Computed values

According to GGA-PBEsol, W2GaC (P63/mmc) has a volume of 13.1 Å^3/atom.

According to DD-r²SCANH, Mg2LaTaO6 (R-3) has an optical absorption threshold at 10 per micron of 6.926 eV, a power reflection coefficient at 589 nm of 9.492 %, a RI at 589 nm of 1.891, a k (589 nm) of 0.000, a RI at 193 nm of 2.409 and a k (193 nm) of 0.000.

At the TM level, PtGe (P63/mmc) (remark: doubtful: the cell isn't fully relaxed) shows a ΔH_f of -0.42 eV atom⁻¹. When PtGe (Pnma) is measured, the formation enthalpy is -91 kJ/mol (by direct synthesis calorimetry).

According to WC, NbW2AgAl5 (C2) has an average DOS within approximately ±0.2 eV of the Fermi level of 0.545 states/eV per atom.

At the r²SCAN+SOC level, InGa2 (I4/mmm) (ε_biax = +1% in the (001) plane) shows an average DOS within approximately ±0.2 eV of the Fermi level of 0.402 states/eV per atom and an average Fermi velocity of 14.00 10⁵ m/s.

According to r²SCAN, MgCo2BiO6 (R3) (pressurized to 16 GPa) has an average DOS within approximately ±0.2 eV of the Fermi level of 0.346 states/eV per atom.

At the SCAN0 level, hafnium trisulfide (P21/m) (under uniaxial strain of -0.5% in the [010] direction) shows a calculated energy gap of 2.81 eV. When unstrained HfS3 (ZrSe3 type, P21/m) is measured, the optical gap is 2.8 eV (optical absorption).

According to r²SCAN-L, Sr6AlInO2 (Fm-3m) (ε_biax = -0.75% in the (001) plane) has an average DOS within approximately ±0.2 eV of the Fermi level of 0.893 states/eV per atom.

At the optB88-vdW level, TiGeO4 (I-4) (same cell size and shape as SiGeO4) shows a calculated smallest direct gap of 4.330 eV.

At the HSE level, Ba4Ti3O10 (I4/mmm) shows a calculated energy gap of 3.17 eV.

According to r²SCAN+D3(BJ), ZrSnPtS6 (P3m1) has a hole effective mass m_h* harmonically averaged over directions of 1.386 m_e.

At the GGA-PBEsol level, Mn5Fe (Cm) shows a ΔH_f of -0.05 eV atom⁻¹.

According to HSE, Zr2CoSi3 (P63/mmc) has a volume of 14.3 Å^3/atom.

According to PET-OMat-S (machine-learned potential), Nb3SnC (Cmcm) (remark: without LO-TO splitting) has a highest Γ-point phonon frequency of 616 1/cm.

At the MACE-MPA-0 (machine-learned potential) level, Cs2NaMnH6 (P-3m1) shows a volume of 18.8 Å^3/atom.

According to LDA, Mg6CuGa (Amm2) has a calculated energy gap of 0.00 eV.